{"formula": "WGeSn", "sg": "C2/m", "xc": "DFT (r2SCAN)", "mean bond length between the Sn site and its 10 nearest neighbours [angstrom]": 2.913}
{"formula": "InSbSe₃", "sg": "R3m", "xc": "DFT-PBEsol", "mass per unit volume [g/cm3]": 6.482, "mean nearest-neighbor separation [angstrom]": 2.772, "lattice constant a [angstrom]": 4.035, "cell length c [angstrom]": 25.81, "mean bond length between the In site and its 3 nearest neighbours [angstrom]": 2.727, "measured": "InSbSe3 (α, orthorhombic): density 6.07 g/cm³"}
{"formula": "Li₃Ag₃PAs", "sg": "P3m1", "case": "-0.5% uniaxial strain along [0001]", "xc": "DFT-PBEsol", "volume [Å³ per atom]": 16.2}
{"formula": "HfSiC₂", "sg": "Pm", "xc": "PET-OMAD-S (machine-learned potential)", "E_form [eV atom⁻¹]": -0.15}
{"formula": "PtIn2", "sg": "Fm-3m", "case": "+1% biaxial strain in the (001) plane", "xc": "DFT-PBE", "volume [Å³ per atom]": 22.7, "measured": "unstrained PtIn2 (Fm-3m): volume 21.37 Å³/atom (diffraction)"}
{"formula": "TaNbW₂", "sg": "P2/m", "case": "-3% uniaxial strain along [100]", "xc": "SCAN", "theoretical band-gap energy [eV]": 0.00}
{"formula": "GaAl₂AsSb₂", "sg": "P3m1", "case": "+2% biaxial strain in the (11-20) plane, other dimensions held", "xc": "DFT-PBEsol", "theoretical band-gap energy [eV]": 0.00}
{"formula": "CoCu", "sg": "Pm3̄m", "xc": "MACE-MPA-0 (machine-learned potential)", "energy relative to the C2/m phase [meV atom⁻¹]": 150.9}
{"formula": "Mo₂SSe₃", "sg": "P3m1", "xc": "r²SCAN+D3(BJ)", "lattice constant a [angstrom]": 3.268, "cell length c [angstrom]": 12.83, "mass per unit volume [g/cm3]": 6.452, "mean nearest-neighbor separation [angstrom]": 2.486, "smallest first-neighbour distance of sulfur [angstrom]": 2.416, "distance from sulfur to the furthest atom in its first coordination sphere [angstrom]": 2.416}
{"formula": "kyanite (Al2SiO5)", "sg": "P-1", "case": "+2% uniaxial strain along [001]", "xc": "DFT-PBE", "volume [Å³ per atom]": 9.6, "measured": "unstrained Al2SiO5 (P-1): volume 9.17 Å³/atom (298 K, diffraction)"}
{"formula": "Pb5Se2Te3", "sg": "C2/m", "case": "-0.5% biaxial strain in the (001) plane", "xc": "DFT (r2SCAN)", "remark": "doubtful", "electron band mass [m_e]": 0.16}
{"formula": "M-YTaO4", "sg": "C2/c", "xc": "DFT-PBE", "theoretical minimum direct energy gap [eV]": 4.200, "measured": "optical gap 5.0 eV (single crystal, absorption edge from Tauc plots of polarized transmittance)"}
{"formula": "GaAl2", "sg": "P-3m1", "case": "-2.4% biaxial strain in the (0001) plane", "xc": "BLYP", "remark": "doubtful: the k-mesh, or the interpolation on it, may be too coarse", "direction-averaged in-plane stress σip (positive for tension) [GPa]": 0.464}
{"formula": "Sc₃InAlN₅", "sg": "R3m", "case": "-1% uniaxial strain along [1-100]", "xc": "DFT-PBE", "theoretical minimum direct energy gap [eV]": 1.602}
{"formula": "Cu₂InGaO₄", "sg": "P2/m", "xc": "DFT-PBEsol", "remark": "doubtful", "mh* (harmonic average over directions) [m_e]": 1.103}
{"formula": "ScB3N4", "sg": "P-6m2", "xc": "DFT (LDA)", "volume [Å³ per atom]": 10.0}
{"formula": "TaNb₂B₂", "sg": "P4/mbm", "case": "+4.5% biaxial strain in the (001) plane, other dimensions held", "xc": "DFT-PBE", "average DOS within approximately ±0.2 eV of the Fermi level [states/eV per atom]": 0.341, "energy relative to the unstrained structure [meV atom⁻¹]": 88.39, "direction-averaged in-plane stress σip (positive for tension) [GPa]": 22.40}
{"formula": "CdMnS₂", "sg": "Cm", "case": "+0.8% uniaxial strain along [100]", "xc": "DFT-PBEsol", "volume [Å³ per atom]": 22.9}
{"formula": "SiC", "sg": "P6₃/mmc", "xc": "GFN1-xTB (tight binding)", "energy relative to the P3m1 phase [meV atom⁻¹]": 851.3}
{"formula": "TiO₂-II", "xc": "DFT (LDA)", "distance from oxygen to the furthest atom in its first coordination sphere [angstrom]": 2.055}
{"formula": "SmNd", "sg": "P63/mmc", "xc": "MACE-MPA-0 (machine-learned potential)", "shear modulus (VRH average) [GPa]": 18.90, "E_Hill [GPa]": 47.53, "elastic modulus C11 [GPa]": 58.69, "elastic modulus C12 [GPa]": 19.71, "elastic modulus C13 [GPa]": 17.59, "elastic modulus C33 [GPa]": 67.28}
{"formula": "AuGaS₂", "sg": "P6̄m2", "xc": "PBE+D3(BJ)", "average DOS within approximately ±0.4 eV of the Fermi level [states/eV per atom]": 0.428}
{"formula": "BaSrF₂Cl₂", "sg": "Imma", "case": "+1% uniaxial strain along [010]", "xc": "PET-MAD-S 1.6 (machine-learned potential)", "volume [Å³ per atom]": 21.8}
{"formula": "Cd₃ZnS₄", "sg": "P4̄3m", "case": "+1.5% shear strain between [001] and [110]", "xc": "DFT-PBEsol", "remark": "without LO-TO splitting", "maximum zone-center phonon frequency (no LO-TO splitting) [cm⁻¹]": 298}